According to r2SCAN, AgPtZr4 (P4/mmm) has a calculated band gap of 0.0 eV. According to r2SCAN, GaPd12Sb3 (P4/mmm) has a colour CIELAB (L*) of 85, a colour CIELAB (a*) of -1, a colour CIELAB (b*) of 2 and a colour CIELAB (C*) of 2. At the r2SCAN level, Pt4Sr2GeSb3 (P-4m2) shows an interband ε2 (0.5 eV) of 57, an interband ε2 (0.75 eV) of 36, an interband ε2 (1 eV) of 26, an interband ε2 (1.25 eV) of 20, an interband ε2 (1.5 eV) of 17 and an interband ε2 (2 eV) of 12. At the r2SCAN+U level, Ce3LiNa4O8 (R-3m) (remark: One compound that might be among its lowest competing phases, Ce16O27 (from the Materials Project, space group P1, with 86 atoms in its primitive cell), went uncalculated, so the energy above the hull may be too low) shows an energy above hull of 67 meV/atom. At the r2SCAN level, ScIrGa2 (Cmcm) shows a resistivity times mean free path along worst axis of 13.4 ×10⁻¹⁶ Ω m². According to r2SCAN, Y2RuZn (P4/mmm) has a wavelength (dip in reflectance) of 400 nm and a reflectance (dip in reflectance) of 38 %. According to r2SCAN, Rh2Y2O7 (Fd-3m) has an absorption of a small sphere in water (400 to 700 nm) of 2.4 μm²/μm³ and an absorption of a small sphere in water (700 to 1350 nm) of 8.4 μm²/μm³. At the HSE06 level, Y2HoN3 (P-3m1) (remark: 4f levels left out) shows a calculated least direct gap of 1.49 eV. At the r2SCAN level, LaAu4 (I4/mmm) shows a unscreened plasma energy of free electrons of 5.28 eV, a least unscreened plasma energy over polarisations of 4.70 eV, a lowest plasmon of 10.70 eV, a plasmonic quality −ε1/ε2 at 633 nm of 0.82, a sunlight absorbed by an opaque piece of 38 % and a daylight through a 10 nm film of 38 %. According to r2SCAN+U, TaCrLi4O6 (C2) has a nearest neighbours (Cr–O) of 1.99 Å, a nearest neighbours (Ta–O) of 1.99 Å and a nearest neighbours (Li–O) of 2.05 Å. According to r2SCAN, BaHo2CuO5 (Pnma) has an elastic constant (C11) of 253 GPa, an elastic constant (C12) of 81.5 GPa, an elastic constant (C13) of 97.7 GPa, an elastic constant (C22) of 308 GPa, an elastic constant (C23) of 71.2 GPa and an elastic constant (C33) of 199 GPa. According to r2SCAN, PtFeNb2 (P4/mmm) has a nearest neighbours (Nb–Fe) of 2.64 Å and a nearest neighbours (Nb–Pt) of 2.88 Å.